First-principles data

wurtzite mercury sulfide; PET-OMat-S (machine-learned potential); V/N 27.0 Å^3/atom; vs measured: HgS (F-43m): volume 25.05 Å³/atom (diffraction)
Au1 I3 Rb1 in C2/m; SevenNet-0+D3(BJ) (machine-learned potential); V/N 39.5 Å^3/atom; vs measured: volume 40.85 Å³/atom (295 K, diffraction)